Crystal  Space group  System  Method  Remark  Result  measured
cubic CaCsH$_{3}$  Pm-3m  ε$_{biax}$ = +2% in the (111) plane  LDA  -  volume 18.4 Å³ per atom  -
trigonal NbSe$_{4}$Sn  P-3m1  -  r2SCAN+rVV10  doubtful: it includes the strain energy of another functional's geometry  formation energy -0.65 eV per atom  -
tetragonal Hf$_{2}$O$_{6}$PbSr  P4mm  constrained to the PbSrTi$_{2}$O$_{6}$ lattice  HSE06  -  computed band gap 4.89 eV  -
SSeZr  -  2D sheet  LDA  doubtful  electron affinity 5.39 eV  -
MgSn7O8  I4mm  -  MACE-MPA-0+D3(BJ) (machine-learned potential)  -  volume 17.9 Å³ per atom  -
orthorhombic ordered Sn$_{0.75}$Ge$_{0.25}$O$_{2}$  Cmmm  -1% strain applied along the [010] axis  rigid-ion Morse (force field)  -  volume 11.2 Å³ per atom  -
trigonal HfN$_{2}$W  P3m1  -  PET-OMat-S (machine-learned potential)  -  volume 13.5 Å³ per atom  -
rhombohedral Bi$_{2}$NiO$_{6}$V  R3  -  r²SCAN  -  largest spin moment on one atom 1.650 μB  -
tetragonal LiO$_{4}$PZn  I-4  under uniaxial strain of +2% in the [001] direction, other dimensions fixed  GGA-PBEsol  -  computed band gap 4.15 eV  -
ClNZr  -  2D sheet, uniaxial ΔL/L$_{0}$ = -1.5% along the in-plane direction orthogonal to a shortest lattice vector  GGA-PBEsol  -  ionization energy 6.63 eV  -
tetragonal CdSe$_{2}$Sn  P4mm  -  LDA  doubtful: it includes the strain energy of another functional's geometry  formation energy -0.17 eV per atom  -
tetragonal FLu$_{3}$Si$_{2}$  P-4m2  -  HSEsol  -  computed band gap 0.00 eV  -
rhombohedral FeNiPdPt  R3m  ε$_{biax}$ = +2% in the (10-10) plane  GGA-PBEsol  -  lattice constant a 2.650 Å; lattice constant c 25.98 Å; density 12.89 g/cm³; mean distance to the nearest neighbour 2.552 Å; shortest distance from Pt to its first shell of neighbours 2.650 Å; longest distance from Pt to its first shell of neighbours 2.881 Å  -
ordered PtS$_{0.5}$Se$_{1.5}$  -  2D sheet  HSE06  -  computed band gap 2.10 eV  -
hexagonal ordered In$_{0.5}$Ga$_{0.5}$Se  P-6m2  -  PBE+D3  -  volume 27.8 Å³ per atom  -
CdFeO2  Pmmm  -  GGA-PBEsol  -  magnetic moment 0.00 μB per atom  -
hexagonal PTa  P-6m2  -  PW91  -  lowest optical phonon at the zone centre (negative if imaginary) 324.0 cm⁻¹  -
tetragonal Ba$_{2}$O$_{6}$ScTa  P4/mmm  constrained to the Ba$_{2}$AlTaO$_{6}$ lattice  GGA-PBE  without LO-TO splitting  highest zone-center phonon 823 cm⁻¹  -
tetragonal O$_{4}$TaY  P-4m2  -  GGA-PBEsol  -  volume 11.2 Å³ per atom  O4TaY (P2/c): volume 12.22 Å³/atom (diffraction)
tetragonal O$_{5}$TiW  I4mm  -  GGA-PBE  -  computed band gap 0.75 eV  -
orthorhombic Al$_{4}$NbTi  F222  -  GGA-PBE  -  magnetic moment 0.08 μB per atom  -
AlB3N4  P-6m2  at 8 GPa  GW (G0W0 from PBE)  -  computed band gap 4.75 eV  -
orthorhombic In$_{3}$Ni$_{2}$Pd  Cmmm  at p = 12 GPa  GGA-PBEsol  -  volume 16.4 Å³ per atom  -
orthorhombic ordered Ag$_{2}$Sb$_{0.25}$As$_{0.75}$  Amm2  constrained to the Cu$_{8}$SbAs$_{3}$ lattice  GGA-PBE  -  density of states within about 0.4 eV of the Fermi level 0.274 states/eV per atom  -
cubic BaHfO$_{6}$SrTi  F-43m  -  GGA-PBE  -  volume 13.5 Å³ per atom  -
rhombohedral Ge$_{2}$SSe$_{3}$Sn$_{2}$  R-3m  -  GGA-PBE  -  formation energy -0.32 eV per atom  -
trigonal Al$_{2}$FeO$_{6}$Sc  P-3m1  -  PET-OMat-S (machine-learned potential)  not the ground state  shear modulus (Hill average) 102.4 GPa; Young's modulus (Hill average) 261.1 GPa; elastic constant C11 317.9 GPa; elastic constant C12 144.2 GPa; elastic constant C13 127.0 GPa; elastic constant C33 306.8 GPa  -
tetragonal CoRuSi$_{4}$  P4/mmm  -  MACE-MPA-0 (machine-learned potential)  -  shear modulus (Hill average) 35.43 GPa; Young's modulus (Hill average) 99.21 GPa; elastic constant C11 178.7 GPa; elastic constant C12 151.7 GPa; elastic constant C13 161.1 GPa; elastic constant C33 195.3 GPa  -
trigonal GaN$_{3}$Sc$_{2}$  P-3m1  -  PW91  -  computed band gap 0.83 eV  -
orthorhombic ordered Sn$_{0.5}$Ge$_{0.5}$O$_{2}$  Cmmm  +2% strain applied along the [001] axis  LDA  -  volume 10.6 Å³ per atom  -
tetragonal HfO$_{6}$Pb$_{2}$Ti  P4mm  -  GGA-PBE  doubtful  elastic constant C33 87.17 GPa; Poisson's ratio (Hill average) 0.308; longitudinal speed of sound in a polycrystal 4.244 km/s  -
tetragonal NbO$_{8}$ScSi$_{2}$  I-4m2  -  r²SCAN  -  lattice constant a 6.496 Å; lattice constant c 5.921 Å; density 4.280 g/cm³; mean distance to the nearest neighbour 1.698 Å; shortest distance from Sc to its first shell of neighbours 2.101 Å; longest distance from Sc to its first shell of neighbours 2.295 Å  -